DFT results

When InGa3Te2S2 [P3m1] (at 3 GPa) is calculated with r2SCAN+D3(BJ), the change in volume is -7.656 %.

We ran mBEEF on BaSrZrPdO6 [F-43m] and found that its volume is 13.4 Å³ per atom.

When SrPbC4N4S4 [C2] is calculated with DFT-PBEsol, the elastic Debye temperature is 258.1 K.

We ran DFT-PBEsol on CsSnSbBr6 [P312] and found that its shear modulus (Hill average) is 2.38 GPa, its Young's modulus (Hill average) is 6.62 GPa, its elastic constant C11 is 17.13 GPa, its elastic constant C12 is 13.41 GPa and its elastic constant C13 is 8.06 GPa.

We ran DFT (LDA) on ordered MgS0.5Se0.5 [P-4m2] (-2.4% [001] uniaxial strain) and found that its volume is 23.5 Å³ per atom.

We ran PBEsol+D3(BJ) on InSbS [P21/m] and found that its theoretical band gap is 0.76 eV.

We ran DFT-HSE06 on YLa [P-3m1] (remark: without LO-TO splitting) and found that its top optical phonon is 133 cm⁻¹.

We ran DFT-HSE06 on AlB4P3As2 [R3m] (at 6 GPa) and found that its theoretical band gap is 0.63 eV.

When Ga2AlAs3 [I-4m2] (+1% biaxial strain in the (001) plane) is calculated with DFT-r2SCAN, the lowest optical phonon at the zone centre (negative if imaginary) is 78.28 cm⁻¹, the mean lattice thermal conductivity at 300 K is 34.75 W/(m K), the lattice thermal conductivity across the c axis at 300 K is 38.19 W/(m K) and the mean lattice thermal conductivity at 300 K with a single isotope of each element is 35.41 W/(m K).

When Mo3S5Te [P3m1] is calculated with GFN1-xTB (tight binding) (remark: doubtful: it relaxed to a cell whose proportions differ from the given one's by over 8%), the lowest optical phonon at the zone centre (negative if imaginary) is 26.21 cm⁻¹.

When Y3PdGa2 [P4/mmm] is calculated with DFT-PBEsol, the energy of formation is -0.72 eV per atom.

When Au2AgZn [P4/mmm] is calculated with WC, the density of states within about 0.4 eV of the Fermi level is 0.282 states/eV per atom.

We ran LAK on TiPd2In [Fm-3m] and found that its density of states within about 0.2 eV of the Fermi level is 0.823 states/eV per atom and its mean Fermi velocity is 3.163 10⁵ m/s.

We ran HSE06+D3 on Br2ICl [C2/m] (-1.5% biaxial strain in the (001) plane) and found that its theoretical band gap is 2.25 eV.

We ran DFT-HSE06 on HfTiCN [Pmma] (remark: doubtful: it includes the strain energy of another functional's geometry) and found that its energy of formation is -1.17 eV per atom.

We ran DFT-PBEsol on cubic ZrC (+2% [111] uniaxial strain) and found that its lowest optical phonon at the zone centre (negative if imaginary) is 424.4 cm⁻¹.

We ran MACE-MPA-0 (machine-learned potential) on Zr2NiGe [P21/m] and found that its energy of formation is -0.67 eV per atom.

When CsC2 [I4/mmm] is calculated with DFT-HSE06, the theoretical band gap is 0.00 eV.

We ran DFT (LDA) on ordered CsIn0.5Ga0.5Se2 [C2] and found that its hole mass (harmonic mean over directions) is 0.999 m_e, its shear modulus (Hill average) is 7.61 GPa, its Young's modulus (Hill average) is 19.84 GPa, its highest zone-centre vibration of the computed cell is 265.2 cm⁻¹, its energy of mixing from CsInSe2 and CsGaSe2 in the C2/c structure is 4.521 meV/atom and its Poisson's ratio (Hill average) is 0.303.

When ZrTi5C6 [P-3m1] is calculated with DFT-r2SCAN, the volume is 10.6 Å³ per atom.

We ran DFT-HSE06 on CaPdAl6 [P4/mmm] (-1.6% biaxial strain in the (001) plane) (remark: doubtful) and found that its energy relative to the unstrained cell is 3.774 meV/atom.

Measurements on BeSe (F-43m) at ambient pressure find an electronic permittivity of 6.1. When B3 BeSe (at 5 GPa) is calculated with PBEsol+D3(BJ), the mean electronic relative permittivity is 6.251, the long-wavelength refractive index (mean over directions) is 2.500 and the birefringence (extraordinary less ordinary index) is 0.000.

When ordered In0.2Ga0.4Al0.4N [Imm2] is calculated with DFT-r2SCAN, the energy of formation is -0.89 eV per atom.

When MnNi7 [Fm-3m] is calculated with DFT-HSE06, the energy of formation is -0.13 eV per atom.